Computed values

According to rev-vdW-DF2, KGaCl2Br2 (C2/m) has a calculated band gap of 1.63 eV.

At the DFT (PBE) level, NiAs-type NiTe (P63/mmc) (-1.5% biaxial strain in the (0001) plane) shows a calculated band gap of 0.00 eV.

At the DFT (PBE) level, WMo2Si6 (No. 21) ((010)-plane biaxial strain: +0.5%) shows a calculated band gap of 0.00 eV.

According to DFT-LDA, AlB2N3 (No. 164) has a calculated band gap of 0.00 eV.

Measurements on BeO (wurtzite, P63mc) find a band gap of 10.6 eV. At the GW (G₀W₀@PBE) level, BeO (beryllium oxide) (No. 136) shows a calculated band gap of 9.81 eV.

At the DFT (PBEsol) level, PbLaScO4 (No. 107) (under uniaxial strain of +1.5% in the [001] direction) shows a calculated band gap of 1.96 eV.

According to HSE06 hybrid DFT, HgCd2SeTe2 (No. 156) has a calculated band gap of 0.25 eV.

In the lab, LaAlO3 (perovskite) shows a band gap of 5.6 eV (d-state bandgap). At the HSE06 hybrid DFT level, cubic lanthanum aluminate (No. 221) shows a calculated band gap of 4.93 eV.

In the lab, unstrained In2O3 (corundum type, R-3c) shows a band gap of 3.0 eV (approximate). At the LAK level, rh-indium oxide (under biaxial strain of +2% in the (0001) plane, other dimensions fixed) shows a calculated band gap of 1.47 eV.

According to PBE0@PBE, Zn8S2Se3Te3 (No. 6) ((001)-plane biaxial strain: -4.5%) has a calculated band gap of 1.74 eV.

At the HSE06 hybrid DFT level, InGa2P3 (P63mc) (on the lattice of InGa2As3) shows a calculated band gap of 0.84 eV.

According to AM05, Sr2BiFeO6 (No. 225) (remark: not the ground state) has a calculated band gap of 0.00 eV.